Benchmark for Nd2AlNO3 (I4mm)

### Lattice constant c
| source | value | notes |
|---|---|---|
| DFT-PBEsol | 12.3 Å | calculated |
| experiment | 12.53 Å | diffraction |
| experiment | 12.52 Å | tetragonal |

### Density
| source | value | notes |
|---|---|---|
| DFT-r2SCAN | 7.27 g/cm³ | calculated |
| DFT-PBE | 7.12 g/cm³ | calculated |
| DFT-PBEsol | 7.543 g/cm³ | calculated |
| experiment | 7.23 g/cm³ | tetragonal, X-ray density from lattice parameters |
| experiment | 7.05 g/cm³ | tetragonal, experimental, not X-ray |

### Volume
| source | value | notes |
|---|---|---|
| DFT-PBEsol | 11.87 Å³/atom | calculated |
| MACE-MPA-0 (machine-learned potential) | 12.4 Å³/atom | calculated |
| DFT-PBE | 12.58 Å³/atom | calculated |
| DFT-r2SCAN | 12.32 Å³/atom | calculated |
| BEEF-vdW | 12.55 Å³/atom | calculated |
| experiment | 12.28 Å³/atom | diffraction |

### Lattice constant a
| source | value | notes |
|---|---|---|
| DFT-PBEsol | 3.676 Å | calculated |
| experiment | 3.704 Å | tetragonal |
| experiment | 3.705 Å | - |
| experiment | 3.703 Å | 295 K, synchrotron X-ray and neutron powder diffraction |
| experiment | 3.72 Å | tetragonal |